Computed values

TM predicts that Co on the Pt site (site 2 of 4) in Ca2HfP3Pt7 (space group #22) (1-in-14 replacement) (remark: doubtful: it includes the strain energy of another functional's geometry) has a ΔE_sub of 0.83 eV. HSE06 hybrid DFT predicts that a neutral O interstitial defect in F6GaNb (space group #149) (calculated in a cell of 24 atoms) has a calculated widest gap in the density of states around EF of 3.589 eV and a calculated highest occupied to lowest unoccupied eigenvalue gap of 3.589 eV. DFT (PBEsol) predicts that a HgMgTe2(11-20) slab (space group #160) (film 4.6 angstroms in thickness) has a surface energy of 0.23 J/m^2. r2SCAN meta-GGA predicts that aluminium oxide (space group #36) has a volume per atom of 13.1 Å3/atom. When Al2O3 (R-3c) is measured, the volume is 8.49 Å³/atom (diffraction). PBEsol+D3(BJ) predicts that the (100) surface of Ag2SbF8 (space group C2/m) (10.0 Å film) has a density of states N(E) averaged over approximately EF ± 0.2 eV of 0.298 states/eV per atom. DFT (PBEsol) predicts that Ca on the Ta site (12-fold site) in B2Ta3 (space group #127) (1-in-18 replacement) has a density of states N(E) averaged over approximately EF ± 0.4 eV of 0.356 states/eV per atom. optB88-vdW predicts that a (11-20)-oriented film of AlGa4N2P3 (thickness: approx. 7 Å, indexing: ordered cell, substitution: Sb for outermost P) has an ionization energy of 5.13 eV. r²SCAN+SOC gives a neutral Sn-on-Pd antisite (site 2 of 3) in CuPd5Sn2 (space group #55) (calculated in a cell of 32 atoms) a density of states N(E) averaged over approximately EF ± 0.4 eV of 0.398 states/eV per atom.